Computed values

1. AgF in Pm-3m, +2% biaxial strain in the (001) plane: PBEsol (remark: doubtful) density of states within about 0.2 eV of the Fermi energy 0.146 states/eV per atom
2. D023 Al3Hf: r²SCAN density of states within about 0.2 eV of the Fermi energy 0.265 states/eV per atom
3. MoBaS3 in P63/mmc, +1.6% isotropic strain within the (11-20) plane: PBEsol density of states within about 0.2 eV of the Fermi energy 0.400 states/eV per atom, spin polarization ratio near the Fermi energy 63.54 %, maximum site-projected spin moment 1.037 Bohr magnetons, strain-induced change in total energy 3.907 meV/atom, mean in-plane stress (negative in compression) 1.877 GPa
4. MoZrN2 in P-3m1, (11-20)-plane biaxial strain: +3%, cell clamped out of plane: r2SCAN+D3(BJ) density of states within about 0.2 eV of the Fermi energy 0.309 states/eV per atom, strain-induced change in total energy 44.32 meV/atom, mean in-plane stress (negative in compression) 20.20 GPa
5. BiScNa2Sb in P4/nmm, +2.4% isotropic strain within the (001) plane: WC density of states within about 0.2 eV of the Fermi energy 0.907 states/eV per atom
6. HfRu2CaO6 in R32: PBE density of states within about 0.2 eV of the Fermi energy 0.502 states/eV per atom, spin polarization ratio near the Fermi energy -65.36 %, maximum site-projected spin moment 0.745 Bohr magnetons
7. Ga2TlSb3 in I-4m2: PBEsol+D3(BJ) density of states within about 0.2 eV of the Fermi energy 0.063 states/eV per atom
8. GaCuO2 in Cmc21, at 10 GPa: LDA (remark: doubtful) density of states within about 0.2 eV of the Fermi energy 0.111 states/eV per atom
9. MgBaGe in P4/nmm: LDA density of states within about 0.2 eV of the Fermi energy 0.121 states/eV per atom
10. CrSe in P63/mmc: PBE (remark: not the ground state) density of states within about 0.2 eV of the Fermi energy 0.712 states/eV per atom, Fermi velocity averaged over the Fermi surface 3.379 10⁵ m/s, spin polarization ratio near the Fermi energy 44.69 %, maximum site-projected spin moment 3.104 Bohr magnetons; vs experiment: ordered moment = 2.9 μB (powder, for Cr, in the basal plane, neutron diffraction)
11. Fe7Co in Cmmm, +2.4% shear strain between [010] and [001]: PBE density of states within about 0.2 eV of the Fermi energy 0.854 states/eV per atom, spin polarization ratio near the Fermi energy 17.19 %, maximum site-projected spin moment 2.563 Bohr magnetons, strain-induced change in total energy 1.076 meV/atom, shear stress 1.286 GPa
12. FeCo5 in P2/m, +3.6% shear strain between [010] and [001]: PBEsol density of states within about 0.2 eV of the Fermi energy 1.054 states/eV per atom, spin polarization ratio near the Fermi energy -65.15 %, maximum site-projected spin moment 2.438 Bohr magnetons, strain-induced change in total energy 3.868 meV/atom, shear stress 3.241 GPa
13. InGaCuO4 in R3m, +0.75% uniaxial strain along [11-20]: PBEsol density of states within about 0.2 eV of the Fermi energy 0.320 states/eV per atom, spin polarization ratio near the Fermi energy -85.00 %, maximum site-projected spin moment 0.594 Bohr magnetons
14. PtNi in P3m1, (11-20)-plane biaxial strain: +1.6%, cell clamped out of plane: PBE density of states within about 0.2 eV of the Fermi energy 1.570 states/eV per atom, spin polarization ratio near the Fermi energy -65.76 %, maximum site-projected spin moment 0.846 Bohr magnetons, strain-induced change in total energy 9.927 meV/atom, mean in-plane stress (negative in compression) 7.115 GPa; vs experiment: unstrained Ni0.5Pt0.5 (alloy, Fm-3m): ordered moment = 0.28 μB (for Ni, magnetic diffuse neutron scattering)
15. LaCsSi4 in Pmmm: LDA density of states within about 0.2 eV of the Fermi energy 0.320 states/eV per atom
16. Ni2FeBe in P4/mmm, +0.75% isotropic strain within the (001) plane: PBE density of states within about 0.2 eV of the Fermi energy 0.539 states/eV per atom, spin polarization ratio near the Fermi energy -23.00 %, maximum site-projected spin moment 2.626 Bohr magnetons, strain-induced change in total energy 0.950 meV/atom, mean in-plane stress (negative in compression) 1.682 GPa